First-principles data

With DFT-PBEsol, we obtain for MgNbGa2 (P4/mmm, no. 123) (remark: without LO-TO splitting) a highest zone-center phonon of 313 cm⁻¹. With DFT-r2SCAN, we obtain for La2Zn4AlGa3 (C222) a lowest optical phonon at the zone centre (negative if imaginary) of 62.34 cm⁻¹. Calculations on LaNbO4 (F-43m, no. 216) with DFT-r2SCAN yield a formation energy of -3.11 eV per atom. With DFT (LDA), we obtain for ordered Zr0.5Hf0.5N (Pmmn, no. 59) a volume of 11.3 Å³ per atom. Calculations on Sr8Co3Ru (Pm-3m, no. 221) with DFT-PBEsol (remark: without LO-TO splitting) yield a highest zone-center phonon of 135 cm⁻¹. With DFT-r2SCAN, we obtain for CoNi2Ga (P4/mmm) a lattice constant a of 3.606 Å, a lattice constant c of 3.483 Å, a density of 9.019 g/cm³, a mean distance to the nearest neighbour of 2.507 Å and a mean distance from Co to its 12 nearest neighbours of 2.521 Å. Calculations on ordered Mg0.5Zn0.5Se (R-3m, no. 166) with DFT-HSE06 yield an electron effective mass of 0.23 electron masses. Calculations on orthorhombic LaInO3 (Pnma, no. 62) (-2.25% [100] uniaxial strain) with mBEEF yield a volume of 14.0 Å³ per atom. In the lab, unstrained LaInO3 (Pnma) shows a volume of 13.97 Å³/atom (295 K, diffraction). Calculations on ordered Sr0.75Ca0.25Se (Cmmm, no. 65) with PET-OMat-S+D3(BJ) (machine-learned potential) yield an elastic Debye temperature of 279.6 K. With DFT-PBEsol, we obtain for AlRhF6 (R-3, no. 148) (under uniaxial strain of +3% in the [1-100] direction, other dimensions fixed) an energy relative to the unstrained cell of 2.985 meV/atom and a uniaxial stress, positive in tension of 2.798 GPa. Calculations on Mn5Os (Cmmm) with DFT-r2SCAN (remark: doubtful: it relaxed to a cell whose proportions differ from the given one's by over 8%) yield a formation energy of 0.01 eV per atom. Calculations on ordered ZnS0.5Se0.5 (P3m1, no. 156) with SG4 yield a calculated band gap of 1.51 eV. Calculations on Cs2KAl3Bi3H3 (R3, no. 146) with DFT-PBEsol yield a volume of 28.2 Å³ per atom. Calculations on Heusler ZrRu2Sn (+0.5% isotropic strain within the (001) plane) with DFT-HSE06 yield an energy relative to the unstrained cell of 1.100 meV/atom and a mean in-plane stress, positive in tension of 2.133 GPa. Calculations on KZn2BSe3Cl2 (R32, no. 155) with SevenNet-0 (machine-learned potential) (remark: doubtful: it relaxed to a cell whose proportions differ from the given one's by over 8%) yield a formation energy of -0.85 eV per atom. With DFT-PBEsol, we obtain for PtGe2 (Pnnm, no. 58) (-2% isotropic strain within the (001) plane) a lowest optical phonon at the zone centre (negative if imaginary) of 73.07 cm⁻¹. Calculations on Ga2SeTeS (Cc, no. 9) with DFT-PBEsol yield an electron effective mass of 0.14 electron masses. With HISS, we obtain for NaRhSe2 (R-3m) an elastic constant C13 of 34.62 GPa, an elastic constant C33 of 75.27 GPa, an elastic constant C44 of 24.42 GPa, a Poisson's ratio (Hill average) of 0.272, a longitudinal speed of sound in a polycrystal of 4.303 km/s and a transverse speed of sound in a polycrystal of 2.409 km/s. Calculations on MgNi (R-3m, no. 166) with DFT-r2SCAN yield a volume of 14.3 Å³ per atom. Calculations on SnW2Se6 (C2/m, no. 12) with r²SCAN+rVV10 yield a volume of 23.1 Å³ per atom. Calculations on SrP (Immm, no. 71) (cell parameters taken from SrAs) with DFT-HSE06 yield a calculated band gap of 0.76 eV. Calculations on Cs3AgO2 (Ibam) with vdW-DF-cx yield a volume of 27.5 Å³ per atom. Calculations on FrPtF6 (R-3m, no. 166) (+2% isotropic strain within the (0001) plane) with DFT-r2SCAN (remark: doubtful: two programs disagree under PBEsol) yield a volume of 19.4 Å³ per atom. Calculations on Pd2Cd5Cu (Cmmm, no. 65) (cell parameters taken from Pd2Cd5Au) with AM05 yield a calculated band gap of 0.00 eV. Calculations on ordered Ba0.5Sr0.25Ca0.25 (P4mm, no. 99) with HISS yield a calculated band gap of 0.00 eV. Calculations on YGaSe3 (R3m) with rev-vdW-DF2 (remark: doubtful: the gap is so narrow that the bands may be inverted) yield a hole mass (harmonic mean over directions) of 0.455 m_e. With mBEEF, we obtain for Mg3Au2Cu (Cmmm) (on the lattice of Mg3Ir2Cu) a calculated band gap of 0.00 eV. Calculations on RhAg (Pm-3m, no. 221) with MACE-MPA-0 (machine-learned potential) yield a formation energy of 0.45 eV per atom. With DFT-r2SCAN, we obtain for Hg3SSe2 (P3m1) (-1.6% uniaxial strain along [11-20]) a volume of 28.3 Å³ per atom. Calculations on NaCuSe (P-6m2, no. 187) with DFT-PBEsol yield an elastic constant C33 of 47.23 GPa, an elastic constant C44 of 8.90 GPa, a Poisson's ratio (Hill average) of 0.306, a longitudinal speed of sound in a polycrystal of 3.963 km/s, a transverse speed of sound in a polycrystal of 2.097 km/s and an elastic Debye temperature of 256.0 K. With PET-MAD-S 1.6 (machine-learned potential), we obtain for Y2Ru2Zn (Immm, no. 71) (+3.6% [010]/[100] shear strain) an energy relative to the unstrained cell of 3.571 meV/atom and a shear stress of 1.605 GPa. Calculations on LaAgZnGa2 (I-4m2, no. 119) with DFT-r2SCAN yield a resistivity times mean free path, ρλ (along c) of 11.46 10⁻¹⁶ Ω m².